* monoclinic As7GaIn6 (space group Cm, No. 8), Te_As (site 3 of 7), sublattice concentration 1/21: MACE-MPA-0 (machine-learned potential) energy of substitution 0.12 eV
* monoclinic Sc2Y3 (space group C2/c, No. 15), (001) surface plane, 12.4 Å thick film: N12 work function φ 2.89 eV
* Mg3In2O6 (space group R3m), Pb substituting for In (5-fold site), 1 in 6: TASK (remark: doubtful: the cells may differ in a second way, such as a distortion that only some of them made, so their differences needn't come from the stated change) net spin magnetic moment per cell 0.948 Bohr magnetons, largest atomic spin magnetic moment 0.194 Bohr magnetons
* Ta4Pt4SiGe3 (space group Pm): optPBE-vdW density of states within about 0.4 eV of the Fermi energy 0.499 states/eV per atom
* monoclinic AcLaRb2S4 (space group P2/m, No. 10), P_S (next to 2 Ac, 1 La and 3 Rb), sublattice concentration 1/16: HSE (remark: doubtful: it includes the strain energy of another functional's geometry) energy of substitution 3.44 eV
* tetragonal CrRu2Zn (space group P4/mmm, No. 123): MVS density of states within about 0.4 eV of the Fermi energy 0.907 states/eV per atom
* trigonal CNP2Ti4 (space group P-3m1, No. 164), (11-20) surface plane, 6.3 Å thick film: PET-OMAD-S (machine-learned potential) surface formation energy 2.48 J/m²
* monoclinic As3GaIn3Sb (space group Pm, No. 6): GGA-PBEsol mean As–neighbor distance (4 nearest neighbors) 2.623 Å, mean Sb–neighbor distance (4 nearest neighbors) 2.762 Å
* orthorhombic Ni5Ru (space group Pmmn, No. 59), (010) surface plane, 11.2 Å thick film: r²SCAN+rVV10 work function φ 4.63 eV
* Bi2LaPd, (101)-oriented film, film thickness ~8 Å, plane indexed on the ordered lattice, Sb replacing the outermost Bi atoms: GGA-PBEsol work function φ 4.25 eV
* monoclinic AcBiNa2Se4 (space group P2/m, No. 10), neutral V_Na (site 2 of 2), simulation box of 32 atoms: HSE computed largest gap near EF 1.937 eV, computed HOMO-LUMO energy gap ΔEHL 0.000 eV
* TiNbGaC (space group P63mc), neutral Ga interstitial, 32-atom cell: r²SCAN density of states within about 0.4 eV of the Fermi energy 0.355 states/eV per atom
* monoclinic Ba2S4V (space group P21/m, No. 11), In_V, sublattice concentration 1/4: optB88-vdW density of states within about 0.4 eV of the Fermi energy 0.323 states/eV per atom, degree of spin polarisation around EF 73.00 %, net spin magnetic moment per cell 1.983 Bohr magnetons, largest atomic spin magnetic moment 0.847 Bohr magnetons
* hexagonal AsMn2Sb (space group P-6m2, No. 187), (11-20) surface plane, 7.5 Å thick film: PBEsol+DMFT largest screened d-shell local moment in the paramagnetic phase 3.661 Bohr magnetons, maximum equal-time d-shell moment 3.792 Bohr magnetons
* orthorhombic ClMnS2Sb (space group Pnma, No. 62), (010) surface plane, 5.7 Å thick film: sX-LDA (remark: not the ground state) largest atomic spin magnetic moment 4.699 Bohr magnetons
* tetragonal double perovskite barium yttrium tantalate: HSE computed minimum direct energy gap 5.121 eV [measured: Ba2YTaO6 (Fm-3m): band gap = 4.6 eV (powder, diffuse reflectance)]